Crystal; Symmetry; System; Method; Remark; Highest zone-center phonon [cm-1]; lab value
FrRbTiCl6; F-43m; -; PET-MAD-S 1.6 (machine-learned potential); without LO-TO splitting; 324; -
BaMnWO6; P312; -; DFT-HSE06; without LO-TO splitting; 821; -
ZrAuLi; I4mm; -; SevenNet-0 (machine-learned potential); "doubtful: it relaxed to a cell whose proportions differ from the given one's by over 8%; without LO-TO splitting"; 392; -
InAlO3; R3c; -; PET-OMAD-S (machine-learned potential); without LO-TO splitting; 671; -
NbRh; P4/mmm; -; BEEF-vdW; without LO-TO splitting; 214; -
SbInF6; R-3; -; WC; without LO-TO splitting; 519; -
rhombohedral Al4C3; -; +5.4% shear strain between [0001] and [11-20]; MACE-MPA-0+D3(BJ) (machine-learned potential); without LO-TO splitting; 794; Al4C3 (R-3m): highest zone-centre phonon 864 cm⁻¹ (the highest of six Raman-active modes, at room temperature, by Raman spectroscopy, on a powder)
antiperovskite Sr3SnO; Pm-3m; -1.2% biaxial strain in the (001) plane; DFT-r2SCAN; without LO-TO splitting; 270; -
M-YTaO4; -; +1% uniaxial strain along [100]; PET-OMAD-S (machine-learned potential); without LO-TO splitting; 798; unstrained YTaO4 (C2/c): highest zone-centre phonon 825 cm⁻¹ (powder, Raman at room temperature)
GaSb2BAs4; P3m1; on the lattice of GaAl2BAs4; DFT-PBEsol; without LO-TO splitting; 587; -
Ba2SrGa2; P-3m1; -; MACE-MPA-0 (machine-learned potential); without LO-TO splitting; 120; -
PdNiP; P-62m; on the lattice of FeNiP; SevenNet-0 (machine-learned potential); without LO-TO splitting; 410; -
Na3WO3F3; R3; -; DFT-HSE06; without LO-TO splitting; 957; -
Ca4Co; Pm-3m; -; PET-OMat-S (machine-learned potential); without LO-TO splitting; 203; -
CdTa2O6; C2/m; -; DFT-r2SCAN; without LO-TO splitting; 854; -
Ta2Si3C5; P3m1; -2.25% uniaxial strain along [0001]; DFT-PBEsol; without LO-TO splitting; 827; -